Computed values

- weberite-type La₃NbO₇ [Pnma]: HSE06 hybrid DFT calculated smallest direct gap 4.615 eV, G_H 63.00 GPa, Young's modulus (Voigt–Reuss–Hill average) 159.8 GPa, polycrystalline Poisson's ratio ν (Hill average) 0.268, polycrystalline longitudinal sound velocity 5.660 km/s, transverse wave speed c_T in a polycrystalline solid 3.185 km/s; vs observed: Poisson's ratio = 0.267 (polycrystal, 97.3% dense, ultrasonic pulse-echo)
- tetragonal AuAl₃In₂Se₈ [P4̄]: vdW-DF-cx calculated smallest direct gap 0.721 eV